| compound | symmetry | expt. | method | result |
|---|---|---|---|---|
| Y3O2(SeO3)2Cl | Pnma | - | r2SCAN | electron effective mass 3.00 mₑ |
| V₄GaAl | P4/mmm | - | r2SCAN | average Bader volume per V atom 13.1 Å³; average Bader volume per Ga atom 16.9 Å³; average Bader volume per Al atom 14.8 Å³ |
| SrMgNiGe₂ | I4̄m2 | - | r2SCAN | germanium electric field gradient (Vzz) -7.45 ×10²¹ V/m²; germanium electric field gradient (EFG) asymmetry parameter 0.94; absolute value of the nuclear quadrupole coupling constant of germanium 35.3 MHz; highest pure quadrupole resonance frequency of germanium 5.44 MHz |
| LaScAgZn | F4̄3m | - | r2SCAN | bulk modulus B0 64 GPa |
| SrMgAg4Sn2 | R-3m | - | r2SCAN | interband part of Im ε(ω) at a photon energy of 3 eV 17; interband part of Im ε(ω) at a photon energy of 5 eV 2.7 |
| NaCr2RhO8 | C2/m | - | r2SCAN | volume per atom 13.2 Å³/atom |
| tetragonal bismuth ferrite | - | BiFeO3 (R3c): Néel temperature = 370 °C (G-type); BiFeO3 (R3c): highest magnon energy = 72.5 meV (at 5 K, by inelastic neutron scattering, on co-aligned single crystals) | r2SCAN | Néel point 409 K; T_ord (mean field) 674 K; Weiss temperature θW -780 K; spin-wave bandwidth 74 meV; maximum magnon velocity v_max 30 km/s; magnon velocity (minimum) 13 km/s |
| Hf2Co3Ir | R-3m | - | r2SCAN | average spin moment per Co atom including induced moments 1.35 μB |
| gadolinium chloride | Cmcm | - | r2SCAN+rVV10 | me* (DOS) 31 mₑ; Nc at 300 K 4.3e+21 cm^-3; ΔE to next CB (same spin) 0.00 eV; spin splitting between the conduction band edges 0.32 eV; mh 1.3 mₑ; intralayer hole effective mass 0.96 mₑ |
| TlTcH₂Cl₈ | C2/m | - | r2SCAN+rVV10 shifted to the HSE06 gap | index of refraction along c at a wavelength of 589 nm 2.39; b-axis refractive index at 589 nm 2.17; refractive index n at 589 nm for polarisation normal to (100) 2.25 |
| Ca3Ir7B2 | R-3m | - | r2SCAN | ħω_p (intraband, unscreened) 2.56 eV; lowest of the three principal unscreened plasma energies 2.48 eV; lowest plasmon energy 15.12 eV; quasi-static Q_LSPR (−ε1/ε2) at 633 nm 0.59; percentage of solar radiation absorbed by an opaque slab 32 %; visible light transmission (VLT) through a 10 nm film 20 % |
| CoAl₃ | P6₃/mmc | - | r2SCAN | bulk modulus B0 140 GPa |
| Ra₂CeReO₆ | Fm3̄m | - | r2SCAN+U | electron effective mass 5.90 mₑ |
| Y₅Br₈ | C2/m | - | r2SCAN+rVV10 | CIELAB lightness L* 56; a* 7; b* 20; C*ab 21 |
| Li₄CoSnO₆ | C2 | - | r2SCAN+U shifted to the HSE06 gap | direct optical absorption onset E_onset at 1 μm⁻¹ 3.33 eV; calculated E_onset − Eg 0.17 eV; direct optical absorption onset E_onset at 10 μm⁻¹ 3.52 eV; optical absorption coefficient for vertical transitions at a wavelength of 589 nm 0.00 per μm; ideal solar conversion efficiency of a 0.5 micron thick PV cell without phonon-assisted absorption 2.0 % |
| Rb₂CdCrCl₆ | I4/mmm | - | r2SCAN+U+rVV10 | electron effective mass 0.62 mₑ |